Computed values

## ZrHfS₃Te (space group P3m1), under biaxial strain of +1% in the (0001) plane
OFR2 results
density of states within about 0.2 eV of the Fermi level: 0.218 states/eV per atom

## NaMg₃ZnPAs₂ (space group Pmm2)
r2SCAN results
mean electron mass: 0.40 m_e

## Y₃PTe₂ (space group P3̄m1)
PBEsol results
density of states within about 0.2 eV of the Fermi level: 0.452 states/eV per atom
shear modulus (Hill average): 40.62 GPa
Young's modulus (Hill average): 103.0 GPa
elastic constant C11: 127.4 GPa
elastic constant C12: 35.92 GPa
elastic constant C13: 58.74 GPa

## WRu₂Ni (space group P4/mmm), +2% axial strain in the [001] direction
HSE06 results
calculated band gap: 0.00 eV

## Ag3Cu (space group I4/mmm)
PBEsol results
lowest optical phonon at the zone centre (negative if imaginary): 111.0 cm⁻¹

## L12 LaSn₃ (space group Pm3̄m)
WC results
mean Fermi velocity: 6.292 10⁵ m/s

## Ba2CaPbSe4 (space group P2/m)
optPBE-vdW results
calculated smallest direct gap: 2.284 eV

## Ti₃Mo₂Si₂C₇ (space group R3m), under biaxial strain of -1.5% in the (0001) plane
r2SCAN results
lowest optical phonon at the zone centre (negative if imaginary): 35.59 cm⁻¹

## PtAg₃ (space group Pm3̄m)
rev-vdW-DF2 results
remark: without LO-TO splitting
top optical phonon: 179 cm-1

## TiAuGa (space group F4̄3m)
LDA results
calculated smallest direct gap: 0.925 eV

## Pd₃CuGa₂ (space group P4/mmm)
HSE06 results
remark: doubtful: the cell is unstable against strain in DFT
bulk modulus: 153 GPa

## MgN₆ (space group Fddd)
r2SCAN results
remark: doubtful: two programs disagree under PBEsol
volume: 17.2 Å³/atom

## L12-ordered Ni₃Co
r2SCAN results
remark: doubtful
density of states within about 0.2 eV of the Fermi level: 1.074 states/eV per atom
mean Fermi velocity: 2.985 10⁵ m/s

## Sn2TiSe4Te2 (space group C2/m), at 4.5 GPa
rVV10 results
longest distance from Te to its first shell of neighbours: 2.915 Å
change in volume: -11.79 %

## W5Ru3 (space group P-4m2)
PBEsol results
volume: 15.0 Å³/atom

## HfGeSi₂O₈ (space group Immm)
PET-OMat-S (machine-learned potential) results
bulk modulus: 234 GPa

## MnAgZnIn (space group P4mm)
PBEsol results
remark: doubtful: it relaxed to a cell whose proportions differ from the given one's by over 8%
volume: 15.9 Å³/atom

## chalcopyrite-type ZnSnP₂
PBEsol results
volume: 22.3 Å³/atom

## Li₂Ba₂ZrS₅ (space group C2/m), under biaxial strain of -0.5% in the (001) plane
r2SCAN results
calculated band gap: 1.36 eV

## TiNi₂Si₂ (space group I4/mmm)
r2SCAN results
remark: without LO-TO splitting
top optical phonon: 554 cm-1

## TiVC (space group Cmmm)
r2SCAN results
density of states within about 0.2 eV of the Fermi level: 0.533 states/eV per atom
Drude plasma energy (mean over directions): 3.747 eV
resistivity times mean free path, ρλ (mean over directions): 12.76 10⁻¹⁶ Ω m²

## BaSrMg₄Au₂Ag₂ (space group Amm2)
HSE06 results
calculated band gap: 0.00 eV

## Ag3PS4 (space group P-43m)
SOGGA11 results
volume: 24.5 Å³/atom
experiment: Ag3PS4 (Pmn21): volume = 21.32 Å³/atom (diffraction)

## MgZnPbSnS4 (space group P2/m)
PBEsol results
energy of formation: -0.71 eV/atom